formula; space group; case; functional; remark; calculated electronic band gap [eV]; measured
LiAg5Pb2; Pm; -; PBEsol; -; 0.00; -
monoclinic LiNaO2Ta; Cm; -; rSCAN; -; 0.00; -
monoclinic SiSnW; Cm; -; r²SCAN; -; 0.00; -
hexagonal CrSe; P63mc; -; HSE06; -; 0.00; -
cubic CsKO; F-43m; under biaxial strain of +1.6% in the (111) plane, other dimensions fixed; WC; -; 1.83; -
orthorhombic Al2InSb3; Imm2; -; PBE; -; 0.59; -
hexagonal C2SiTi; P63mc; -; GW (G0W0 from PBE); -; 1.66; -
Cu8SbAs3; Amm2; -1% biaxial strain in the (010) plane; PBE; -; 0.00; -
rhombohedral CoFeIr2Ti4; R-3m; -; PBE; -; 0.00; -
monoclinic ordered NbAs0.25P0.75; C2; +0.8% (001) biaxial strain; PBEsol; -; 0.00; -
zinc-blende ZnSe; F-43m; -; GW (G0W0 from LDA); -; 2.02; band gap 2.7 eV (zincblende, 298 K)
3R-MoSSe; R3m; +3% uniaxial strain along [11-20]; GW (G0W0 from PBE); -; 0.97; MoSSe (P3m1): band gap 1.96 eV (film, 1 layer, 13 K, scanning tunnelling spectroscopy)
orthorhombic NiGe; Pnma; +1% biaxial strain in the (010) plane; PBE; -; 0.00; -
tetragonal perovskite O3SrZr; -; -3% [110] uniaxial strain, lateral dimensions fixed; PBE0@PBE; -; 6.26; -
rhombohedral KNbO3; R3m; -; PBE0@PBE; -; 4.68; -
trigonal HfS6Zr2; P-3m1; -4.5% (0001) biaxial strain; PBEsol; -; 0.00; -
monoclinic ordered Ge0.25Si0.75O2; C2/m; -; r²SCAN; -; 4.69; -
cubic CdS; F-43m; +1.5% [111] uniaxial strain, lateral dimensions fixed; PBE; -; 0.98; unstrained CdS (zincblende, F-43m): band gap 2.4 eV (300 K, direct)
rhombohedral ordered NaTa0.5Nb0.5O3; R-3; -; HSE06@PBE; -; 4.21; -
monoclinic HORb; P21/m; -; PBEsol; -; 3.21; -
2H-AsGa; -; -0.75% uniaxial strain parallel to [11-20]; HSE06@PBE; -; 1.37; unstrained AsGa (phase not stated): band gap 1.42 eV (298 K, direct, intrinsic)
Sc7InN8; P2/m; -; RPBE; -; 0.44; -
rock-salt MgS; Fm-3m; 2.5 GPa; LDA; -; 2.60; -
HfZrSnSe6; -; sheet, on the lattice of HfZrTiSe6; PBE; doubtful: the gap is so narrow that the bands may be crossed or inverted; 0.06; -
rhombohedral LiO3Ta; R-3c; 16 GPa; HSE06@PBE; -; 5.33; LiO3Ta (R3c) at ambient pressure: band gap 4.7 eV
RuPdNi2Si4; Pm; +2.25% uniaxial strain along [010], other dimensions held; PBEsol; -; 0.00; -
monoclinic ordered InP0.25As0.75; Cm; -; rSCAN; -; 0.26; -
CsPbBr3; Pm-3m; on the lattice of CsPbI3; PBEsol; -; 1.97; -
rhombohedral ordered ScIn0.5Al0.5O3; R3; -2% (0001) biaxial strain; r²SCAN; -; 4.85; -
CaCl4Zn; -; free-standing 2D crystal, +3% in-plane biaxial strain; revPBE+D3; -; 3.93; -
cubic BiBr6CuK2; Fm-3m; 2 GPa; GLLB-SC; -; 1.75; -
monoclinic GeOP2Si; P21; +1% (010) biaxial strain; BLYP; -; 1.39; -